DFT results

According to PBEsol, rhombohedral Ga4PAs2Sb (space group R3m) (+3% biaxial strain in the (0001) plane, other dimensions held) has an energy relative to the unstrained structure of 19.36 meV/atom and a half-trace of the in-plane stress tensor (compression negative) of 4.235 GPa.

At the PBEsol level, W3MoO12 (space group P4/mmm) (+2.4% biaxial strain in the (110) plane, other dimensions held) shows an energy relative to the unstrained structure of 25.12 meV/atom and a half-trace of the in-plane stress tensor (compression negative) of 11.99 GPa.

According to PBE, orthorhombic SnZnCdO4 (space group Pmma) (+0.8% biaxial strain in the (001) plane) has a distance from Sn to its farthest first-shell neighbor of 2.184 Å and a lattice strain perpendicular to the (001) planes of -0.895 %.

According to PBE+D3(BJ), monoclinic MoWS2Se2 (space group Cm) (remark: without LO-TO splitting) has a highest phonon wavenumber at q = 0 (without LO–TO splitting) of 429 cm⁻¹.

Measurements on unstrained AlSb (F-43m) find a highest zone-centre phonon of 319 cm⁻¹ (infrared reststrahlen reflectivity). At the PBE level, cubic AlSb (+3% biaxial strain in the (001) plane) (remark: without LO-TO splitting) shows a highest phonon wavenumber at q = 0 (without LO–TO splitting) of 293 cm⁻¹.

At the PBE level, rhombohedral CaCN2 (space group R-3m) (+1.5% shear strain between [0001] and [1-100]) shows a mean nearest-neighbor separation of 1.548 Å, a d_min(Ca–first shell) of 2.482 Å and a distance from Ca to its farthest first-shell neighbor of 2.482 Å.

According to rev-vdW-DF2, orthorhombic MoWO6 (space group Pmn21) (+2% biaxial strain in the (010) plane, other dimensions held) has a CBM effective mass of 1.00 m_0.

At the PET-OMat-S (machine-learned potential) level, orthorhombic Sn4SiC3 (space group Pmm2) shows an atomic volume of 19 A^3/atom.

In experiments on GeBi4Te7 (P-3m1), the band gap is 0.21 eV (powder, temperature dependence of resistivity in the intrinsic region). At the SCAN level, GeBi4Te7 (space group P-3m1) shows a theoretical band gap of 0.4 eV.

When WS2 (single layer, P63/mmc) is measured, the hole mass is 0.4 m_e (monolayer, film, 110 K, ARPES). At the GFN1-xTB (tight binding) level, 3R-WS2 (space group R3m) (+1% uniaxial strain along [0001]) shows a harmonic mean of the directional hole effective masses of 0.642 m_0, an energy relative to the unstrained structure of 0.376 meV/atom and an applied uniaxial stress (σ > 0 for tension) of 0.676 GPa.

According to PET-OMat-S (machine-learned potential), InGa3N3As (space group P3m1) has a lowest zone-center optical phonon frequency (negative if imaginary) of 59.65 cm⁻¹.

As measured, unstrained Ge3N4 (phase not stated) has a density of 5.25 g/cm³ (300 K). At the PBEsol level, cubic Ge3N4 (space group I-43d) (+1.5% biaxial strain in the (111) plane) shows a cell length a of 6.861 Å, a density of 5.635 g/cm^3, a mean nearest-neighbor separation of 1.855 Å, a d_min(N–first shell) of 1.853 Å, a distance from N to its farthest first-shell neighbor of 1.866 Å and a lattice strain perpendicular to the (111) planes of -0.665 %.